How well do first-principles methods describe CsAgUSe3 (Cmcm)?

### Volume
| source | value | notes |
|---|---|---|
| PET-OMat-S (machine-learned potential) | 31.53 Å³/atom | calculated |
| MACE-MPA-0 (machine-learned potential) | 31.7 Å³/atom | calculated |
| r²SCAN+rVV10 | 30.06 Å³/atom | calculated |
| PBEsol | 29.08 Å³/atom | calculated |
| lab | 29.85 Å³/atom | 153 K, diffraction |